Computed values

Pd (Fm-3m) | MEAM (force field) | atomic volume 14.7 Å³ per atom [experiment: volume = 14.71 Å³/atom (diffraction)]
HfZrSe2Te2 (Pm) | PBE+D3(BJ) | atomic volume 26.5 Å³ per atom
Se (C2) | PBEsol+D3(BJ) (remark: doubtful: it relaxed to a cell whose proportions differ from the given one's by over 8%) | atomic volume 22.4 Å³ per atom [experiment: Se (P21/c): volume = 30.13 Å³/atom (diffraction)]
Co₂Ag₂SiGe₃ (Pm) | GGA-PBE | atomic volume 15.7 Å³ per atom
AlInO3 (C2/m) | SevenNet-l3i5 (machine-learned potential) | atomic volume 12.2 Å³ per atom
FeCo₂Ni (Pmm2) | PET-OMat-S (machine-learned potential) | atomic volume 10.6 Å³ per atom
KYS2 (R-3m) | PET-OMat-S (machine-learned potential) | atomic volume 26.2 Å³ per atom [experiment: volume = 25.54 Å³/atom (293 K, diffraction)]
CaMgScGe₂ (Cmmm) | GGA-PBEsol | atomic volume 21.0 Å³ per atom
SrSnPb₂ (P4/mmm) | GGA-PBE | atomic volume 31.2 Å³ per atom
W₆Mo (R3̄) | GGA-PBE | atomic volume 16.1 Å³ per atom
HfMoSi (Pnma) | GGA-PBEsol | atomic volume 16.2 Å³ per atom
WTi₅C₆ (C2/m) | LDA | atomic volume 9.7 Å³ per atom
ZnCd₃S₃Se (Amm2) | GGA-PBE | atomic volume 25.4 Å³ per atom
Sn₃SSe₅ (R3) | PBE+D3(BJ) | atomic volume 25.0 Å³ per atom
AlGa₃SbAs₃ (R3m) | MACE-MPA-0+D3(BJ) (machine-learned potential) | atomic volume 24.2 Å³ per atom
TaWSi₄ (Cmmm) | GGA-PBEsol | atomic volume 13.9 Å³ per atom
Co₆Cu (R3̄m) | SevenNet-l3i5 (machine-learned potential) | atomic volume 11.1 Å³ per atom
InTe (I4/mcm) | PET-OMAD-S (machine-learned potential) | atomic volume 30.6 Å³ per atom [experiment: InTe (Fm-3m): volume = 29.22 Å³/atom (diffraction)]
NiAg₃ (Pm3̄m) | PET-OMAD-S (machine-learned potential) | atomic volume 15.0 Å³ per atom
TlCl (Fm3̄m) | GGA-PBEsol | atomic volume 31.2 Å³ per atom [experiment: TlCl (Pm-3m): volume = 29.68 Å³/atom (diffraction)]
GaAlP2 (P-4m2) | SevenNet-0 (machine-learned potential) | atomic volume 20.9 Å³ per atom
Ge₃Sn₅ (Cm) | GFN1-xTB (tight binding) | atomic volume 30.3 Å³ per atom
B20 MnSi | GGA-PBEsol | atomic volume 11.2 Å³ per atom [experiment: volume = 11.82 Å³/atom (diffraction)]
B2 TiCo (Pm3̄m) | PET-OMat-S (machine-learned potential) | atomic volume 13.3 Å³ per atom
Hf₃S₃TeSe₂ (C2/m) | PBE+D3(BJ) | atomic volume 23.7 Å³ per atom
Sc₃CuS₃TeSe (P6̄) | MACE-MPA-0 (machine-learned potential) | atomic volume 31.3 Å³ per atom
AuCuSn₈ (C222) | PET-MAD-S 1.6 (machine-learned potential) | atomic volume 24.8 Å³ per atom
Cd₂Zn₂SeS₃ (Fmm2) | GGA-PBEsol | atomic volume 22.7 Å³ per atom
Fe₅Co₂ (C2/m) | GGA-PBEsol | atomic volume 11.0 Å³ per atom
TiNbO₄ (I4̄m2) | GGA-PBEsol | atomic volume 12.1 Å³ per atom
Al₃InGa₄As₈ (P3m1) | PET-MAD-S 1.6 (machine-learned potential) | atomic volume 23.5 Å³ per atom
Cu3Al (P21/m) | PET-OMAD-S (machine-learned potential) | atomic volume 12.2 Å³ per atom